With revTPSS, we obtain for TaNbMo₂Al₁₂ (Pmmm) (-3.6% uniaxial strain along [100]) a N(E) within ~0.4 eV of EF of 0.334 states/eV per atom. With MACE-MPA-0 (machine-learned potential), we obtain for In₂AlGaO₆ (R3) an average volume per atom of 11 A^3/atom. With HSE06@PBE, we obtain for SrCa₂F₆ (P3̄m1) (-3.6% biaxial strain in the (0001) plane, other dimensions held) a theoretical minimum direct energy gap of 9.914 eV. With LDA, we obtain for InGaZnO₄ (indium gallium zinc oxide) (Imma) (remark: doubtful: it includes the strain energy of another functional's geometry) a heat of formation of -1.9 eV/atom. With rSCAN, we obtain for ScBiMn₂O₆ (R3) (+3.6% uniaxial strain along [0001]) a magnetic moment per atom of 0.8 μB per atom. With PBE+D2, we obtain for Al4Sb3As (Amm2) (remark: doubtful: it includes the strain energy of another functional's geometry) a heat of formation of -0.2 eV/atom. With r2SCAN, we obtain for In6P5As (C222) (-0.8% biaxial strain in the (001) plane) (remark: without LO-TO splitting) a highest optical phonon frequency at Γ of 335 cm⁻¹. With PBEsol, we obtain for ordered Hf₀.₅Zr₀.₅Se₂ (P2₁/m) (-1% uniaxial strain along [100]) a reciprocal of the direction-averaged inverse hole effective mass of 0.274 mₑ. With GFN1-xTB (tight binding), we obtain for ordered Sn₀.₂₅Ge₀.₇₅ (P3m1) (+1% biaxial strain in the (11-20) plane) an average volume per atom of 26 A^3/atom. Calculations on Pb₂ZrTiO₆ (lead zirconate titanate 50/50) (R3m) with r2SCAN (remark: doubtful: it includes the strain energy of another functional's geometry) yield a heat of formation of -2.7 eV/atom. With optB88-vdW, we obtain for Co₂NiSi₆ (P3̄m1) (-1.5% biaxial strain in the (0001) plane) a N(E) within ~0.2 eV of EF of 0.237 states/eV per atom. Calculations on W₂MoSi₆ (C222) (-3% biaxial strain in the (010) plane) with PBEsol yield a cell length a of 4.438 Å, a unit cell dimension b of 8.080 Å, a c lattice constant of 6.396 Å, a density of 9.153 g/cc, a mean distance to the closest neighbouring atom of 2.487 Å and a shortest W–neighbor distance in the first coordination shell of 2.507 Å. With revPBE, we obtain for rutile titanium(IV) oxide (+2% uniaxial strain along [100]) a strain energy Es of 1.846 meV atom⁻¹ and a uniaxial stress (tension positive) of 2.710 GPa. With PET-MAD-S 1.6 (machine-learned potential), we obtain for Ti₃W₃Al₂C₄ (P3̄m1) (-2.25% biaxial strain in the (10-10) plane, other dimensions held) a strain energy Es of 18.52 meV atom⁻¹ and a mean in-plane normal stress in the tension-positive convention of -11.20 GPa. With revTPSS, we obtain for BeIn₂P₂S (P6̄m2) (remark: doubtful: the gap is so narrow that the bands may be inverted) an average electron effective mass of 0.36 mₑ. Calculations on Sn3Si3N8 (R3) with mBJ yield an average electron effective mass of 0.28 mₑ. Calculations on CoNi₃Si₄ (R3) with AM05 (remark: doubtful: it includes the strain energy of another functional's geometry) yield a heat of formation of -0.6 eV/atom. With PBE, we obtain for ScIn₂AlO₆ (R3) (+2% uniaxial strain along [0001], other dimensions held) a theoretical band gap Eg of 2.2 eV. Calculations on Nb₂ZrMoO₈ (Pmm2) (+3% uniaxial strain along [010], other dimensions held) with PBEsol yield a N(E) within ~0.4 eV of EF of 0.804 states/eV per atom and a uniaxial stress (tension positive) of 11.33 GPa. Calculations on PbGeTe2 (C2/m) (on the lattice of SnGeTe2) with LDA yield a mean distance to the closest neighbouring atom of 2.971 Å and a mean distance between the lead site and the 6 closest atoms of 3.137 Å. With PBE+D3, we obtain for a two-dimensional (2D) nanosheet of Sb₂SSeI₂ (-3% biaxial strain in its plane) (remark: doubtful) a reciprocal of the direction-averaged inverse hole effective mass of 1.373 mₑ. With MACE-MPA-0 (machine-learned potential), we obtain for Ga₂AlPAs₂ (C2) (+0.75% biaxial strain in the (001) plane) an average volume per atom of 23 A^3/atom. Calculations on Co₅Pt₂Cu (P3m1) (+0.5% biaxial strain in the (0001) plane) with PBEsol (remark: doubtful) yield a strain energy Es of 0.949 meV atom⁻¹. With PBEsol, we obtain for Ca2AsCl (P3m1) (remark: without LO-TO splitting) a highest optical phonon frequency at Γ of 250 cm⁻¹. Calculations on FeCoB (Amm2) (-1.5% uniaxial strain along [100]) with PET-OMat-S (machine-learned potential) yield a strain energy Es of 1.951 meV atom⁻¹ and a uniaxial stress (tension positive) of -4.757 GPa. With GFN1-xTB (tight binding), we obtain for zinc-blende BP (F-43m) (remark: without LO-TO splitting) a highest optical phonon frequency at Γ of 783 cm⁻¹. Experiment gives it a highest zone-centre phonon of 794 cm⁻¹ (zinc blende, 300 K, Raman scattering). With PBEsol, we obtain for In3Ga3N4As2 (Cm) (+3% biaxial strain in the (001) plane) a longest Ga bond length in the first coordination shell of 2.961 Å and a strain perpendicular to the (001) plane of -1.785 %. Calculations on CsCl-type caesium bromide (Pm3̄m) with PBE yield an average volume per atom of 42 A^3/atom. Calculations on Hf₃SnO₈ (P4̄m2) with PBEsol yield a density of 9.767 g/cc, a mean distance to the closest neighbouring atom of 2.051 Å, a cell length a of 3.566 Å, a c lattice constant of 10.46 Å and a mean distance between the tin site and the 4 closest atoms of 2.058 Å. With PBE, we obtain for L12 Ni₃Fe (Pm3̄m) a cell length a of 3.546 Å, a density of 8.637 g/cc and a mean distance to the closest neighbouring atom of 2.507 Å. When it is measured, a = 3.54 Å (L1_2). Calculations on Bi₂OSBr₂ (P4̄m2) with r²SCAN+D4 yield an average electron effective mass of 0.25 mₑ. With r2SCAN, we obtain for Cd₃SeTe₂ (P3̄m1) (at 1 GPa) an average volume per atom of 26 A^3/atom.